compound	space group	system	measured	functional	remark	result
SiC	Imm2	-1.5% biaxial strain in the (001) plane	unstrained SiC (R3m): volume = 10.35 Å³/atom (diffraction)	Tersoff (force field)	doubtful: it relaxed to a cell whose proportions differ from the given one's by over 8%	volume per atom 10.2 Å³/atom
ordered Ga0.2Al0.8P	Imm2	-0.5% uniaxial deformation along [010]	-	r2SCAN meta-GGA	-	d_max from Ga to its first coordination shell 2.369 Å
zinc silicon nitride	P3m1	under 3 GPa	-	GW (G₀W₀@PBE)	-	computed energy band gap 1.68 eV
CGeSi6	Cm	(100) biaxial strain, ε = -2.4%	-	r2SCAN meta-GGA	-	d_max from Si to its first coordination shell 2.411 Å; lattice strain Δd/d0 of the (100) planes 1.242 %
Hg3Se3SnTe	Pm	-	-	r2SCAN meta-GGA	doubtful: it includes the strain energy of another functional's geometry	formation energy per atom -0.17 eV/atom
ordered W0.5Mo0.5S2	P-6m2	(0001) biaxial strain, ε = -2.4%	-	PBE+D3(BJ)	-	unit-cell edge length a 3.075 Å; unit-cell parameter c 12.20 Å; density ρ 6.781 g/cm³; average nearest-neighbour interatomic distance 2.388 Å; distance from sulfur to the closest atom in its first coordination shell 2.384 Å; d_max from S to its first coordination shell 2.393 Å
thortveitite-type zinc pyrovanadate	-	-2.4% uniaxial deformation along [100]	unstrained Zn2V2O7 (C2/m): volume = 12.71 Å³/atom (diffraction)	r2SCAN meta-GGA	-	volume per atom 12.0 Å³/atom
tin molybdenum selenide SnMo3Se8	Imm2	-	-	GFN1-xTB (tight binding)	-	computed energy band gap 0.00 eV